1. Bi₂CdSe₄ (space group C2/m, no. 12): evGW0 from r²SCAN least direct gap by evGW0 1.75 eV
2. RbGeH₃ (space group Pnma, no. 62): evGW0 from r²SCAN least direct gap by evGW0 4.88 eV
3. MgPtO₃ (space group R-3, no. 148): evGW0 from PBE least direct gap by evGW0 4.22 eV
4. CsInI₂ (space group Amm2, no. 38): evGW0 from PBE least direct gap by evGW0 4.39 eV
5. Li₂MgGeO₄ (space group C222₁, no. 20): evGW0 from PBE least direct gap by evGW0 7.27 eV [expt.: Li2MgGeO4 (orthorhombic Pmn2_1, Pmn21): band gap = 5.47 eV (powder, 300 K, diffuse reflectance spectroscopy)]
6. KAlH₄ (space group I4₁/a, no. 88): evGW0 from PBE least direct gap by evGW0 8.26 eV
7. NaHSO₄ (space group P1, no. 1): evGW0 from PBE least direct gap by evGW0 10.13 eV
8. Na3As-type Na₃P: evGW0 from r²SCAN least direct gap by evGW0 1.78 eV
9. NaCaSb (space group F-43m, no. 216): evGW0 from PBE least direct gap by evGW0 2.80 eV
10. SrP₂O₆ (space group C2, no. 5): evGW0 from PBE least direct gap by evGW0 9.26 eV
11. Hf₂SnS₆ (space group P-3m1, no. 164): evGW0 from PBE least direct gap by evGW0 2.82 eV
12. CsZnCl₃ (space group Pm-3m, no. 221): evGW0 from PBE least direct gap by evGW0 4.29 eV